Computed values

crystal; symmetry; case; theory; remark; volume [Å³/atom]; expt.
monoclinic Al4Po2Se3; C2/m; -; r2SCAN-L; -; 24; -
ilmenite-type ZnSnO3; R-3; +1.2% uniaxial strain along [0001]; HSE; -; 12; -
tetragonal Co5MnP; P4/mmm; -; HSE; doubtful; 13; -
tetragonal Al2GaP2Sb; I-4m2; at 1 GPa; PET-OMat-S (machine-learned potential); -; 23; -
monoclinic GeSi5Ta2Ti; C2; -; PET-OMat-S (machine-learned potential); -; 15; -
tetragonal ordered PdAl0.5Ga0.5; P4/mmm; -; MACE-MPA-0 (machine-learned potential); -; 15; -
tetragonal AsIn2N; P4/mmm; -; GGA-PBEsol; -; 18; -
rhombohedral Ge2La2Se; R-3m; at 4 GPa; PET-OMAD-S (machine-learned potential); -; 24; -
MoN2; P63/mmc; -1.2% uniaxial strain along [11-20]; r²SCAN; -; 9; -
cubic CdLaMgSc; F-43m; -1% uniaxial strain along [100]; r2SCAN+D3(BJ); -; 26; -
Mg2SiO4; P-3m1; +2.4% uniaxial strain along [1-100]; r2SCAN+D3(BJ); -; 10; unstrained Mg2SiO4 (Pnma): volume = 10.37 Å³/atom (diffraction)
rhombohedral GaInO3; R3c; +1.5% biaxial strain in the (0001) plane; PET-MAD-S 1.6 (machine-learned potential); -; 11; unstrained GaInO3 (P63/mmc): volume = 11.42 Å³/atom (diffraction)
tetragonal Pt5Rh; P4/mmm; -; GGA-PBEsol; -; 15; -
tetragonal AgNiSc2; P4/mmm; -; rSCAN; -; 18; -
rutile tin dioxide; P42/mnm; -; GGA-PBEsol; -; 12; volume = 11.92 Å³/atom (diffraction)
Y2LuAlO6; R-3; +2% biaxial strain in the (10-10) plane; r²SCAN; -; 12; -